Computed values

Formula, Space group, Functional, Remark, Result, measured
GdSi (gadolinium monosilicide), "Pnma, orthorhombic", optB88-vdW, in its own antiferromagnetic order, net spin moment 0.00 μ_B/atom, "saturation moment per atom = 3.65 μB (single crystal, in a saturating field, 4.2 K, pulsed-field magnetization up to 40 T)"
monoclinic CuO, C2/c, r²SCAN0, -, formation energy from the elements -0.94 eV per atom, formation enthalpy = -156 kJ/mol (298 K)
Rh₂TiSn, "I4/mmm, tetragonal", r2SCAN, -, a-axis lattice constant 4.124 Å; lattice parameter c 7.315 Å, -
defect stannite HgIn₂Te₄, -, "HSE06, corrected for spin-orbit coupling", -, calculated VBM–CBM gap 0.91 eV, "band gap = 0.9 eV (defect stannite, single crystal, 300 K, direct, E perpendicular to c, electroreflectance)"
orthorhombic YTiO₃, -, r2SCAN, -, atomic volume 11.5 Å^3/atom, "volume = 11.47 Å³/atom (127 K, diffraction)"
YNiGe3, Cmmm, r2SCAN, -, atomic volume 17.9 Å^3/atom, -
demicheleite-(Cl) (BiSCl), Pnma, HSEsol, -, calculated VBM–CBM gap 2.55 eV, band gap = 1.89 eV (experimental value quoted from Springer Materials)
alpha-antimony telluride, -, r²SCAN+D3, without LO-TO splitting, highest-frequency Γ mode without LO–TO splitting 173 cm^-1, "highest zone-centre phonon = 165 cm⁻¹ (rhombohedral, Raman spectroscopy)"
Sr₂CuO₂Cl₂ (strontium copper oxychloride), "I4/mmm, tetragonal", HSE06+D3, in its own antiferromagnetic order, net spin moment 0.00 μ_B/atom, -
TlBiTe₂ (thallium bismuth telluride), "R3̄m, rhombohedral", PBE0, -, calculated VBM–CBM gap 1.32 eV, -
MgO, Fm-3m, revTPSS, -, speed of sound for longitudinal waves 9.60 km/s; S-wave velocity V_S 5.99 km/s; characteristic Debye temperature Θ 927 K, "longitudinal speed of sound = 9.68 km/s (periclase, 298 K, isotropic average from elastic moduli), transverse speed of sound = 6.05 km/s (periclase, 298 K, isotropic aggregate (VRH)), Debye temperature = 946 K (periclase, single crystal)"
beta-iron selenide, "P4/nmm, tetragonal", optB88-vdW, -, speed of sound for longitudinal waves 3.00 km/s; S-wave velocity V_S 1.88 km/s; characteristic Debye temperature Θ 216 K, "Debye temperature = 223 K (in the orthorhombic phase below about 90 K, from the low-temperature heat capacity, on a single crystal)"
Pb₇Bi₄Se₁₃, "C2/m, monoclinic", rVV10, -, formation energy from the elements -0.48 eV per atom, -
Heusler Co2MnSi, Fm-3m, vdW-DF2, -, a-axis lattice constant 5.740 Å, a = 5.645 Å (Heusler)
α-bismuth triborate, "C2, monoclinic", r²SCAN+rVV10, -, formation energy from the elements -2.33 eV per atom, -
CsCl-type TmCd, "Pm3̄m, cubic", revPBE+D3, -, formation energy from the elements -0.32 eV per atom, -
TlAgTe₂, "I4̄m2, tetragonal", AM05, -, formation energy from the elements -0.01 eV per atom, "formation enthalpy = -62.1 kJ/mol, or -0.1609 eV/atom (298 K, EMF)"
Cs₂HgCl₄ (cesium tetrachloromercurate), "Pnma, orthorhombic", vdW-DF3-opt2, -, atomic volume 34.4 Å^3/atom, volume = 35.38 Å³/atom (diffraction)
scheelite-type BaWO4, I41/a, PBE+U, "of the electrons alone, at long wavelengths", refractive index (RI) 1.84; birefringence 0.00268, "refractive index = 1.84 (tetragonal, at 1064 nm)"
CdI2-type tin diselenide, -, MS2, -, atomic volume 28.2 Å^3/atom, volume = 25.73 Å³/atom (diffraction)
Bi₆Cu₃S₁₀I, "Pnma, orthorhombic", LDA, -, formation energy from the elements -0.36 eV per atom, -
Rb2In2(Te4O10)(TeO3)2, P-1, r²SCAN+D3, -, a-axis lattice constant 5.766 Å; b lattice parameter 7.574 Å; lattice parameter c 11.151 Å; lattice angle α 79.54 degrees; unit cell parameter beta 89.34 degrees; γ 70.25 degrees, -
Tl₂BiP₂S₇, "C2/c, monoclinic", PBE0, -, calculated minimum direct band gap 3.71 eV, -
Bi2O2Se, I4/mmm, optB86b-vdW, -, calculated minimum direct band gap 1.40 eV, -